HfZrO4 (Pm)
functional: r²SCAN
V/N: 11.3 Å^3/atom

dicesium chromate (C2/m, monoclinic)
functional: GGA-PBE
V/N: 22.9 Å^3/atom
observed: Cs2CrO4 (Pnma): volume 20.71 Å³/atom (diffraction)

Ti2FeIr4Zn (P4/mmm)
functional: r²SCAN
V/N: 14.1 Å^3/atom

LuCuS2 (P21/c, monoclinic)
functional: r²SCAN
V/N: 17.8 Å^3/atom
observed: LuCuS2 (Pnma): volume 20.06 Å³/atom (diffraction)